| Crystal | Symmetry | Case | Functional | Result | expt. |
|---|---|---|---|---|---|
| ZrCu3 | P21/c | no spin | r²SCAN | heat of formation -0.16 eV per atom | - |
| reidite (ZrSiO4) | - | - | AFQMC on the volume (with the RPA's size correction and r2SCAN's curve) | AFQMC equilibrium volume 9.77 A^3/atom; AFQMC bulk modulus 249 GPa | volume = 9.81 Å³/atom (diffraction); ZrSiO4 (zircon, I41/amd): bulk modulus = 225 GPa |
| Ca2AgAuAs2 | Pmmn, no. 59 | - | r²SCAN | average volume per atom 22.4 A^3/atom | - |
| Ba2AuAs | Fm-3m, no. 225 | (111) slab | r²SCAN | surface formation energy 0.50 J m-2 | - |
| RaSnWO6 | P41, no. 76 | - | r²SCAN | calculated E_g 3.27 eV | - |
| SrV3NSe4 | P-1, no. 2 | - | r²SCAN | magnetic moment per atom 0.00 Bohr magnetons per atom | - |
| PtSi2P4 | Pca21, no. 29 | - | r2SCAN+rVV10 | average volume per atom 18.6 A^3/atom | - |
| MnGe | P6/mmm | (20-21) surface | r²SCAN | surface formation energy 1.45 J m-2 | - |
| AuSn5Ge | P1 | no spin | r²SCAN | average volume per atom 29.9 A^3/atom | - |
| Ca2(C2O4)(O2) | C2/m | - | r²SCAN | calculated density 2.74 g/cm^3; E_hull (compound itself excluded from the hull) 510 meV/atom; atomisation energy per atom 5.57 eV per atom | Ca2(C2O4)(O2) (R-3c): cohesive energy = 5.916 eV per atom; Ca2(C2O4)(O2) (calcite, R-3c): density = 2.7 g/cm³ |
| Pd2Se | Pnma, no. 62 | (301) slab | r²SCAN | WF 5.09 eV | - |
| ZrFe5Ge | P4/nmm | - | r²SCAN | average volume per atom 13.9 A^3/atom | - |
| Ni | - | no spin | r²SCAN | calculated E_g 0.00 eV | Ni (Fm-3m): band gap = 0 eV (a metal, no gap) |
| FeGe2 | P4/mmm | interstitial H | r²SCAN | single-atom hydrogen binding energy in the host -0.74 eV; relaxation volume of one H interstitial 0.6 Å^3; change in total magnetic moment of the cell on adding one H atom -1.49 μ_B | - |
| Zn4P2S | P42/nmc | (116) surface | r2SCAN+rVV10 | surface formation energy 0.74 J m-2 | - |
| KV3Si6O17 | Cc, no. 9 | - | r2SCAN+U+rVV10 | calculated density 2.41 g/cm^3; E_hull (compound itself excluded from the hull) 42 meV/atom | - |